DFT results

HfTiPd [P4/nmm, no. 129] / DFT-PBEsol / second-order elastic constant C33: 184.9 GPa / second-order elastic constant C44: 82.78 GPa / Voigt-Reuss-Hill Poisson ratio ν_VRH: 0.318 / longitudinal wave velocity of the polycrystalline aggregate: 4.683 km s⁻¹ / vt (polycrystal): 2.420 km s⁻¹ / θD from the mean sound velocity: 312.6 K
RbAlIn2I6 [R3, no. 146] / DFT (r2SCAN) (remark: doubtful) / average electron effective mass: 2.00 mₑ
SmYO2Br2 [Imma, no. 74], +0.5% biaxial strain parallel to (001) / rVV10 / volume per atom: 20.8 Å^3/atom
InAsS3 [Cmc21, no. 36] / MACE-MPA-0+D3(BJ) (machine-learned potential) / formation energy from the elements: -0.44 eV per atom
Ca2SnO4 [Pbam, no. 55], 3 GPa / DFT (LDA) / volume per atom: 12.3 Å^3/atom; vs lab value: Ca2SnO4 (Pbam) at ambient pressure: volume 13.02 Å³/atom (diffraction)
Zr4Si4SeS3 [I4mm, no. 107] / PET-OMAD-S (machine-learned potential) / formation energy from the elements: -1.30 eV per atom
CsKRb2Mg4Sb4 [I4mm, no. 107] / DFT (r2SCAN) / wavenumber of the lowest-lying optical phonon at the Brillouin zone centre (negative if imaginary): 56.83 cm⁻¹ / average electronic part of the relative permittivity: 6.608 / directionally averaged long-wavelength refractive index: 2.571
SrNiRuSiGe [C2221, no. 20] / vdW-DF-cx (remark: doubtful: it includes the strain energy of another functional's geometry) / mixing energy relative to SrNiRuGe2 and SrNiRuSi2 in the I-4m2 structure: -3.543 meV per atom
Sc3PtO [Pm-3m, no. 221] / MACE-MPA-0 (machine-learned potential) / wavenumber of the lowest-lying optical phonon at the Brillouin zone centre (negative if imaginary): 21.23 cm⁻¹
α-PbO2-type TiO2 / DFT (r2SCAN) / low-frequency dielectric constant: 64.6; vs lab value: TiO2 (phase not stated): static permittivity 90 (ceramic, typical value, at 60 Hz)
Hf2MoAg [Fm-3m] / DFT-PBEsol / B0: 159 GPa
CdPbO3 [R-3, no. 148], in the CdSnO3 lattice / AK13 / calculated lowest direct band-gap energy E_dir: 0.948 eV
In2Ga2S3Se [Cm], +3% biaxial strain in the (100) plane / r²SCAN+D3(BJ) / elastic strain energy: 14.20 meV per atom / avg. in-plane stress (+ = tension): 2.924 GPa
In2Al2N3As [Cm, no. 8] / DFT (r2SCAN) / volume per atom: 15.6 Å^3/atom
GaAuO3 [Cmmm, no. 65] / SCAN+rVV10 / hole conductivity effective mass (directional harmonic mean): 1.852 mₑ
ordered In0.2Al0.8P [I-4, no. 82] / PBEsol+D3 (remark: doubtful) / average electron effective mass: 0.32 mₑ
Au2Ag2SnSb [R3m, no. 160] / hybrid DFT (HSE06) / volume per atom: 22.9 Å^3/atom
Hf2V2N3 [I4/mmm] / DFT-PBEsol / second-order elastic constant C33: 439.8 GPa / second-order elastic constant C44: 121.3 GPa / Voigt-Reuss-Hill Poisson ratio ν_VRH: 0.246 / longitudinal wave velocity of the polycrystalline aggregate: 6.521 km s⁻¹ / vt (polycrystal): 3.786 km s⁻¹ / θD from the mean sound velocity: 559.1 K
Sc8Zr2ZnHg [I4/mmm, no. 139], under uniaxial strain of -2% in the [110] direction / hybrid DFT (HSE06) / calculated band gap Eg: 0.00 eV
MnSnAl [P42/mmc, no. 131] / DFT (r2SCAN) (remark: doubtful) / volume per atom: 18.9 Å^3/atom
PtPdAl2 [Fm-3m, no. 225] / TM / N(E) within ~0.2 eV of EF: 0.326 states/eV per atom / average Fermi velocity: 9.772 10⁵ m/s
LuNi2Si2 [I4/mmm, no. 139], under uniaxial strain of +2% in the [100] direction / DFT-PBEsol (remark: without LO-TO splitting) / highest optical phonon frequency at Γ: 437 cm⁻¹
Sr2STe [R-3m] / hybrid DFT (HSE06) / calculated band gap Eg: 2.43 eV
K4Au4Se2TeS [Imm2] / hybrid DFT (HSE06) (remark: without LO-TO splitting) / highest optical phonon frequency at Γ: 326 cm⁻¹
Ca2RhNi2 [Immm] / r²SCAN+rVV10 / volume per atom: 18.1 Å^3/atom
Ge2BiGaTe5 [Cm] / PET-OMat-S (machine-learned potential) / formation energy from the elements: -0.11 eV per atom
CoPSe [Pmn21, no. 31] / revTPSS / N(E) within ~0.2 eV of EF: 0.085 states/eV per atom
InAlS2 [C2/c] / DFT-PBEsol / wavenumber of the lowest-lying optical phonon at the Brillouin zone centre (negative if imaginary): 25.58 cm⁻¹
NaYIn2Br6 [R3, no. 146] / DFT-PBEsol / calculated lowest direct band-gap energy E_dir: 3.250 eV
RbH2PO3S [Cm, no. 8], in the KH2PO3S lattice / r²SCAN50 / calculated lowest direct band-gap energy E_dir: 8.997 eV
In2Al3PAs4 [I-4m2, no. 119] / DFT (r2SCAN) (remark: without LO-TO splitting) / highest optical phonon frequency at Γ: 412 cm⁻¹
purple plague (AuAl2), +1.2% biaxial strain parallel to (001) / DFT (r2SCAN) (remark: without LO-TO splitting) / highest optical phonon frequency at Γ: 274 cm⁻¹